RuSn2 (I4/mcm): theory against experiment

Lattice constant c: calculated: GGA-PBEsol 5.712 Å; r²SCAN 5.771 Å | lab: 5.693 Å (diffraction)
Lattice constant a: calculated: GGA-PBEsol 6.355 Å; r²SCAN 6.381 Å | lab: 6.389 Å (diffraction)
Volume: calculated: r2SCAN-L 19.9 Å³/atom; HISS 18.97 Å³/atom; PET-OMAD-S (machine-learned potential) 19.17 Å³/atom; BLYP 21.86 Å³/atom; PET-OMat-S (machine-learned potential) 20.09 Å³/atom; HSE 19.26 Å³/atom; GGA-PBEsol 19.23 Å³/atom; PET-MAD-S 1.6 (machine-learned potential) 19.5 Å³/atom; r2SCAN+D3(BJ) 19.28 Å³/atom; BEEF-vdW 20.33 Å³/atom; GAM 19.73 Å³/atom; r²SCAN 19.57 Å³/atom; MACE-MPA-0 (machine-learned potential) 19.81 Å³/atom; LDA 18.89 Å³/atom | lab: 19.37 Å³/atom (diffraction)